1. CdZnO2 (space group P3m1), (0001)-plane biaxial strain: -1%: SevenNet-l3i5 (machine-learned potential) volume 14.5 Å³/atom
2. cubic PbMoO3: PBE volume 13.0 Å³/atom
3. Au3Ag3Sn2 (space group Pmm2): PBEsol volume 18.9 Å³/atom
4. InGaN2 (space group Pna2_1): PBE volume 13.8 Å³/atom
5. CdHgTe2 (space group P3m1), (0001)-plane biaxial strain: +0.5%: LDA volume 34.0 Å³/atom
6. Mg4SnZnO6 (space group P2/m), at 6 GPa: PBEsol volume 10.2 Å³/atom
7. CdZnSeTe (space group P3m1): SevenNet-0 (machine-learned potential) volume 29.7 Å³/atom
8. Ba2SnTiO6 (space group Fm-3m), +1% biaxial strain in the (001) plane: rigid-ion Morse (force field) volume 13.5 Å³/atom
9. Ge2BiAsTe5 (space group P3m1): rev-vdW-DF2 volume 29.3 Å³/atom
10. MgVB3O7 (space group Cmme): PBE+U volume 8.8 Å³/atom
11. CoAg2Ni (space group Pmm2), at 12 GPa: EAM (force field) volume 13.3 Å³/atom
12. NbN (space group Fm-3m), at 1.5 GPa: PET-OMAD-S (machine-learned potential) volume 10.5 Å³/atom [experiment: NbN (Fm-3m) at ambient pressure: volume 10.47 Å³/atom (diffraction)]
13. Cd3ZnS2Se2 (space group P3m1): RPBE volume 27.1 Å³/atom
14. NaCu3Ru2S6 (space group C2/m): PET-OMAD-S (machine-learned potential) volume 19.1 Å³/atom
15. Ga3Al5As8 (space group P3m1), (11-20)-plane biaxial strain: +2.4%: GFN1-xTB (tight binding) volume 23.2 Å³/atom
16. PtB (space group P63/mmc): PBEsol volume 10.8 Å³/atom [experiment: volume 9.91 Å³/atom (diffraction)]
17. rock-salt CaS (space group Fm-3m): PET-OMAD-S (machine-learned potential) volume 22.3 Å³/atom [experiment: volume 23.03 Å³/atom (diffraction)]
18. cubic InP (space group F-43m): PET-MAD-S 1.6 (machine-learned potential) volume 25.7 Å³/atom [experiment: volume 25.41 Å³/atom (diffraction)]
19. MgCdSiGeO6 (space group R3), +1.5% biaxial strain in the (0001) plane: MACE-MPA-0 (machine-learned potential) volume 10.6 Å³/atom
20. demicheleite-(Br) (BiSBr) (space group Pnma): PBE+D3 volume 27.8 Å³/atom [experiment: volume 26.00 Å³/atom (diffraction)]
21. cubic CsGeBr3, at 0.5 GPa: PET-OMat-S (machine-learned potential) volume 34.7 Å³/atom
22. CuRu3Al2 (space group P-3m1): PET-OMat-S (machine-learned potential) volume 13.3 Å³/atom
23. α-cristobalite-like CO2: PET-OMat-S+D3(BJ) (machine-learned potential) volume 7.7 Å³/atom [experiment: CO2 (Pa-3): volume 14.82 Å³/atom (150 K, diffraction)]
24. ScAlO3 (space group R32), (10-10)-plane biaxial strain: +0.75%: PBE volume 10.4 Å³/atom [experiment: unstrained ScAlO3 (Pnma): volume 9.30 Å³/atom (293 K, diffraction)]